crystal & space group & theory & average volume per atom [Å3/atom] & observed \\
\hline
La2NbCo3Be12 & P6/mmm & r2SCAN meta-GGA & 11.7 & - \\
triclinic KP3 & P1, no. 1 & LAK & 28.4 & - \\
tetragonal SnGe4Si3 & I-42m, no. 121 & r2SCAN meta-GGA & 22.9 & - \\
hexagonal YZnSi & P-6m2, no. 187 & r2SCAN meta-GGA & 19.6 & - \\
rutile-type calcium chloride & - & r2SCAN meta-GGA & 28.4 & CaCl2 (Pnnm): volume = 28.09 Å³/atom (diffraction) \\
LaTaO4 & P2/c & r2SCAN meta-GGA & 13.8 & LaTaO4 (Cmc21): volume = 13.72 Å³/atom (diffraction) \\
Mg2PtCu & Fm-3m & r2SCAN+rVV10 & 15.2 & - \\
ScSbSe3 & Pnma & r2SCAN+rVV10 & 26.7 & - \\
orthorhombic Mg3CdSb8 & C222, no. 21 & r2SCAN+rVV10 & 30.8 & - \\
rhombohedral Y4AuN3 & R-3m, no. 166 & GGA-PBEsol & 16.5 & - \\
rhombohedral SnGeTe2 & R3m, no. 160 & r2SCAN meta-GGA & 32.9 & - \\
tetragonal Nb3P & I-4, no. 82 & r2SCAN meta-GGA & 16.5 & - \\
tetragonal InAl4N5 & I-4, no. 82 & r2SCAN+rVV10 & 11.2 & - \\
cubic Zr4ON3 & Pm-3m, no. 221 & r2SCAN meta-GGA & 12.0 & - \\
trigonal Pb5BiTe6 & P-3m1, no. 164 & vdW-DF-cx & 33.6 & - \\
rhombohedral Li19Cu2Zn3Si8 & R3m, no. 160 & r2SCAN meta-GGA & 13.7 & - \\